Calculated properties

KZnB3O6 in P-1 was studied in r²SCAN, where its bandgap pressure coefficient αP equals 120 meV/GPa, its calculated ∂Eg/∂(ln V) equals -3.89 eV, its calculated direct band gap deformation potential ∂Eg,dir/∂ln V equals -3.94 eV and its incompressibility K equals 32.4 GPa. LaAlO3 in I4/mcm was studied in r²SCAN, where its bandgap pressure coefficient αP equals 5.7 meV/GPa, its calculated ∂Eg/∂(ln V) equals -1.16 eV, its calculated direct band gap deformation potential ∂Eg,dir/∂ln V equals -0.40 eV and its incompressibility K equals 203 GPa. Experiment gives LaAlO3 (rhombohedral perovskite, R-3c) a bulk modulus of 177 GPa (XRD). Within r2SCAN+rVV10, C22H16N2O14 in P-1 is found to have a bandgap pressure coefficient αP of 2.1 meV/GPa, a calculated ∂Eg/∂(ln V) of -0.03 eV, a calculated direct band gap deformation potential ∂Eg,dir/∂ln V of -0.14 eV and an incompressibility K of 16.8 GPa. Within r²SCAN, BaCu2TiS4 in I222 is found to have a bandgap pressure coefficient αP of -69.0 meV/GPa, a calculated ∂Eg/∂(ln V) of 2.33 eV, a calculated direct band gap deformation potential ∂Eg,dir/∂ln V of 2.33 eV and an incompressibility K of 33.8 GPa. Within r²SCAN, BaZn(SO4)2 in P-3 is found to have a bandgap pressure coefficient αP of 101 meV/GPa, a calculated ∂Eg/∂(ln V) of -4.63 eV, a calculated direct band gap deformation potential ∂Eg,dir/∂ln V of -4.80 eV and an incompressibility K of 46.0 GPa. Within r2SCAN+rVV10, C12H8N2O4Zn in Fdd2 is found to have a bandgap pressure coefficient αP of -147 meV/GPa, a calculated ∂Eg/∂(ln V) of 2.05 eV, a calculated direct band gap deformation potential ∂Eg,dir/∂ln V of 1.81 eV and an incompressibility K of 13.9 GPa. Within r²SCAN, NaBS2 in R-3c is found to have a bandgap pressure coefficient αP of -120 meV/GPa, a calculated ∂Eg/∂(ln V) of 2.54 eV, a calculated direct band gap deformation potential ∂Eg,dir/∂ln V of 2.45 eV and an incompressibility K of 21.2 GPa. Tb7MnBr12 in R-3 was studied in r2SCAN+rVV10 (remark: 4f levels left out; 4f moments left out), where its bandgap pressure coefficient αP equals -116 meV/GPa, its calculated ∂Eg/∂(ln V) equals 2.52 eV, its calculated direct band gap deformation potential ∂Eg,dir/∂ln V equals 2.25 eV, its d(log moment)/d(log volume) equals 0.27 and its incompressibility K equals 21.7 GPa. Within r2SCAN+rVV10, SnGe6Se8 in R-3 is found to have a bandgap pressure coefficient αP of -73.5 meV/GPa, a calculated ∂Eg/∂(ln V) of 1.64 eV, a calculated direct band gap deformation potential ∂Eg,dir/∂ln V of 2.21 eV and an incompressibility K of 22.4 GPa. MnInTaO6 in P42nm was studied in r2SCAN+U, where its bandgap pressure coefficient αP equals 30.5 meV/GPa, its calculated ∂Eg/∂(ln V) equals -6.71 eV, its calculated direct band gap deformation potential ∂Eg,dir/∂ln V equals -6.71 eV, its d(log moment)/d(log volume) equals 0.60 and its incompressibility K equals 220 GPa. Mn5SnO8 in C2 was studied in r2SCAN+U, where its bandgap pressure coefficient αP equals -1.0 meV/GPa, its calculated ∂Eg/∂(ln V) equals 0.15 eV, its calculated direct band gap deformation potential ∂Eg,dir/∂ln V equals 0.73 eV, its d(log moment)/d(log volume) equals 0.17 and its incompressibility K equals 142 GPa. Within r2SCAN+U, MnHfSnO6 in P4_2nm is found to have a bandgap pressure coefficient αP of 34.5 meV/GPa, a calculated ∂Eg/∂(ln V) of -7.53 eV, a calculated direct band gap deformation potential ∂Eg,dir/∂ln V of -7.53 eV, a d(log moment)/d(log volume) of 0.60 and an incompressibility K of 219 GPa. Within r²SCAN, NaBa3Nd3Si6O20 in Ama2 (remark: 4f levels left out) is found to have a bandgap pressure coefficient αP of 47.5 meV/GPa, a calculated ∂Eg/∂(ln V) of -4.37 eV, a calculated direct band gap deformation potential ∂Eg,dir/∂ln V of -4.17 eV and an incompressibility K of 92.0 GPa. Within r2SCAN+U, Fe2CrO4 in P4_1 is found to have a bandgap pressure coefficient αP of 1.5 meV/GPa, a calculated ∂Eg/∂(ln V) of -0.30 eV, a calculated direct band gap deformation potential ∂Eg,dir/∂ln V of 0.61 eV, a d(log moment)/d(log volume) of 0.22 and an incompressibility K of 197 GPa. YSc(BO3)2 in R-3 was studied in r²SCAN, where its bandgap pressure coefficient αP equals 29.7 meV/GPa, its calculated ∂Eg/∂(ln V) equals -4.60 eV, its calculated direct band gap deformation potential ∂Eg,dir/∂ln V equals -4.60 eV and its incompressibility K equals 155 GPa. Within r2SCAN+rVV10, Cs2S in P6_3/mmc is found to have a bandgap pressure coefficient αP of 63.4 meV/GPa, a calculated ∂Eg/∂(ln V) of -1.27 eV, a calculated direct band gap deformation potential ∂Eg,dir/∂ln V of -1.49 eV and an incompressibility K of 20.1 GPa. As measured, Cs2S (Pnma) has a bulk modulus of 6.7 GPa.